First-principles data

We ran DFT-PBEsol on ZnLiP (Cmc2_1, orthorhombic) and found that its cell volume per atom is 15 Å³ per atom. In the lab, ZnLiP (F-43m) shows a volume of 16.08 Å³/atom (diffraction).

We ran r2SCAN+SOC on AgNi2Cr (P4/mmm, tetragonal) (at 10 GPa) and found that its density of states within about 0.2 eV of the Fermi energy is 0.799 states/eV per atom and its avg. Fermi velocity vF is 3.510 10⁵ m/s.

When ordered BaSn0.5Ge0.5O3 (P2_1, monoclinic) is calculated with evGW0@PBEsol, the theoretical lowest direct band-gap energy E_dir is 5.036 eV.

We ran DFT-r2SCAN on AlGaInN3 (P3m1, trigonal) and found that its cell volume per atom is 12 Å³ per atom.